{"formula": "Ge2Ga2S5", "sg": "P-3m1", "xc": "r²SCAN+rVV10", "volume [Å^3/atom]": 19.0}
{"formula": "Cd2CuC10N4O8H14Cl4", "sg": "P-1", "xc": "GGA-PBEsol", "elastic Debye temperature θ_D [K]": 262.5}
{"formula": "Co8Fe4Si3Ge", "sg": "Pm-3m", "xc": "optB88-vdW+SOC", "density of states N(E) averaged over approximately E_F ± 0.4 eV [states/eV per atom]": 1.201, "maximum local spin moment [μ_B]": 2.676, "largest single-atom μ_orb (magnitude) [μ_B]": 0.076}
{"formula": "MgHg2Zn3Se6", "sg": "Cm", "xc": "PET-OMAD-S (machine-learned potential)", "volume [Å^3/atom]": 25.0}
{"formula": "quaternary Heusler MnFeCoGa", "xc": "GGA-PBEsol", "density of states N(E) averaged over approximately E_F ± 0.2 eV [states/eV per atom]": 1.031, "average Fermi velocity [10⁵ m/s]": 1.036, "near-E_F spin polarization [%]": 90.59, "maximum local spin moment [μ_B]": 2.427}
{"formula": "Fe3AlN4", "sg": "R3m", "case": "ε_biax = +2.4% in the (0001) plane", "xc": "LDA", "magnetic moment [μB per atom]": 0.00}
{"formula": "Cu3AgCd2Si2S8", "sg": "C2", "xc": "r²SCAN", "average electron effective mass [m_e]": 0.21}
{"formula": "NpOs2Si2", "sg": "I4/mmm", "xc": "GGA-PBEsol", "volume [Å^3/atom]": 16.2}
{"formula": "HgMnSSe", "sg": "Cm", "xc": "N12", "computed energy gap [eV]": 0.00}
{"formula": "YPt2NiGa4", "sg": "R-3m", "xc": "r²SCAN", "compression modulus [GPa]": 127}
{"formula": "perfluoromethane", "sg": "C2/c", "case": "external pressure of 4 GPa", "xc": "HISS", "computed energy gap [eV]": 14.18}
{"formula": "InGa3Al4N8", "sg": "P3m1", "case": "ε_[0001] = +1.5%, uniaxial", "xc": "EV93", "average electron effective mass [m_e]": 0.32}
{"formula": "RbIF6", "sg": "R-3m", "xc": "GGA-PBEsol", "elastic Debye temperature θ_D [K]": 169.0}
{"formula": "AlGa", "sg": "R-3m", "case": "-1% biaxial strain in the (0001) plane", "xc": "r²SCAN", "remark": "doubtful: the k-mesh, or the interpolation on it, may be too coarse", "cell length c [Å]": 13.44, "ρ [g/cm3]": 4.918, "mean nearest-neighbour (NN) spacing [Å]": 2.797, "shortest Ga–X distance (X in the first shell) [Å]": 2.797, "strain component in the direction normal to (0001) [%]": 0.590}
{"formula": "pyrite-type iridium(IV) oxide", "case": "external pressure of 10 GPa", "xc": "PET-OMat-S (machine-learned potential)", "volume [Å^3/atom]": 9.7, "experimental value": "IrO2 (P42/mnm) at ambient pressure: volume = 10.68 Å³/atom (diffraction)"}
{"formula": "YMo4Cu3O12", "sg": "Im-3", "xc": "GGA-PBEsol", "min. optical phonon freq. at Γ (imag. as negative) [cm-1]": 29.65}